DFT results

Within PET-OMAD-S (machine-learned potential), orthorhombic TeO2 (Fdd2) (at a pressure of 5 GPa) (remark: doubtful: it relaxed to a cell whose proportions differ from the given one's by over 8%) is found to have a mean atomic volume of 13.8 Å3/atom. As measured, TeO2 (P41212) at ambient pressure has a volume of 14.70 Å³/atom (diffraction).
Within DFT (LDA), tetragonal AgScS2 (P-4m2) is found to have a calculated band gap of 1.65 eV.